Computed values

| crystal | space group | method | unit-cell edge length a [Å] | b lattice parameter [Å] | length of lattice vector c [Å] | unit cell parameter beta [degrees] | measured |
|---|---|---|---|---|---|---|---|
| alpha-MnMoO4 | C2/m | revTPSS | 10.498 | 9.474 | 7.172 | 107.16 | a = 10.469, b = 9.516, c = 7.143 Å (single crystal, single-crystal X-ray diffraction, on the paper's own axes) |